First-principles data

orthorhombic Se1 Ti1 (Pnma), Ti(Se)^{0} center, 32 atoms/cell by DFT (r2SCAN) -> density of electronic states g(E) within roughly 0.4 eV on either side of the Fermi level 0.672 states/eV per atom
Nb2WCN2 (P3m1) by DFT-PBE -> a 2.949 Å, c-axis length 8.643 Å
rhombohedral Ga2 S3 (R-3), (11-20)-oriented surface, t_film = 12.4 Å by DFT-PBEsol (remark: doubtful: the cells may differ in a second way, such as a distortion that only some of them made, so their differences needn't come from the stated change) -> ionisation energy 6.1 eV
Ta3Nb2C5 (R-3m), neutral Ta vacancy (site 2 of 2), 40-atom cell, from the pure elements by DFT-PBE -> defect formation energy 4.5 eV
hexagonal La2O2S by DFT-PBEsol -> V/N 19 Å³ per atom; vs experiment: volume = 19.70 Å³/atom (diffraction)
monoclinic C1 Ge3 O16 Si4 (C2) by DFT-PBE -> computed electronic band gap 4.3 eV
layered hexagonal AlN (P63/mmc), Si substituting for Al, 1 in 16 by DFT-PBE (remark: doubtful: it includes the strain energy of another functional's geometry) -> substitutional energy 3.3 eV
trigonal Al2 As9 Ga4 In6 N3 (P3m1) by DFT (LDA) (remark: doubtful: it includes the strain energy of another functional's geometry) -> formation energy -0.1 eV/atom
YBr (P-3m1) by DFT-PBEsol -> density of electronic states g(E) within roughly 0.4 eV on either side of the Fermi level 1.011 states/eV per atom
monoclinic ordered AlP0.4As0.6 (Cm), (010)-oriented surface, t_film = 4.0 Å by DFT-PBEsol -> E_vac − E_CBM 3.8 eV
GeC3 (P-4m2), neutral Ge vacancy, 32-atom cell by DFT-PBEsol -> avg. 1NN radial relaxation around the defect (+ outward, − inward) -0.239 Å, largest displacement of a host atom 0.433 Å
Heusler Ni2MnSn (Fm-3m) by DFT (LDA) -> density of electronic states g(E) within roughly 0.2 eV on either side of the Fermi level 0.669 states/eV per atom, average electron speed at the Fermi level 4.317 10⁵ m/s, electron spin polarization in an energy window around EF -26.93 %, max. atomic spin moment ms 3.608 μ_B
rhombohedral S1 Se1 W1 (R3m), 2D sheet, 1 layer thick by PBE+D3(BJ) -> cleaving energy 0.6 J m⁻²
GaAlS3 (C2/m), (100) surface, 7.6 Å film by HSE06@PBE -> computed electronic band gap 1.8 eV
In, (001) surface slab, approx. thickness 11 Å, Cu instead of the outermost In by DFT (r2SCAN) -> electron work function 4.0 eV
monoclinic Al2 Co1 Ni1 (P21), (001)-oriented surface, t_film = 9.1 Å by DFT-PBE -> electron work function 4.4 eV